Computed values

Pd5AgTe (#123) by optB88-vdW → formation energy -0.09 eV/atom
YInGe2O7 (#5) by hybrid DFT (HSE06) → formation energy -2.21 eV/atom
YVCu2Te4 (#10) by optPBE-vdW → formation energy -0.49 eV/atom
MgHgS2 (P3m1) by PET-OMAD-S (machine-learned potential) → formation energy -0.80 eV/atom
LiSnAs (#166) by LAK (remark: doubtful: it includes the strain energy of another functional's geometry) → formation energy -0.32 eV/atom
Ag2CS3 (#11) by SevenNet-0 (machine-learned potential) → formation energy 0.12 eV/atom
SrSi2 (#194) by DFT (PBEsol) → formation energy -0.39 eV/atom [lab value: SrSi2 (I41/amd): formation enthalpy = -120.9 kJ/mol (298 K, Knudsen effusion mass spectrometry and weight loss)]
ZrWGe2Si2 (#99) by WC (remark: doubtful: it includes the strain energy of another functional's geometry) → formation energy -0.33 eV/atom
ZrAuAg2 (I-4m2) by DFT (PBEsol) → formation energy -0.25 eV/atom
Ag3SbO4 (P-43n) by hybrid DFT (HSE06) → formation energy -0.53 eV/atom
TaMo3Ni2 (#42) by BEEF-vdW → formation energy 0.01 eV/atom
Pd2AuZn6 (#189) by DFT (r2SCAN) → formation energy -0.30 eV/atom
GaBNSb (#156) by DFT (PBEsol) → formation energy 0.07 eV/atom
ordered Sb2S0.5Se0.5Te2 (#8) by rVV10 → formation energy -0.16 eV/atom
KVCl6 (F-43m) by PET-MAD-S 1.6 (machine-learned potential) → formation energy -1.49 eV/atom
D019 MoIr3 by DFT (LDA) → formation energy -0.37 eV/atom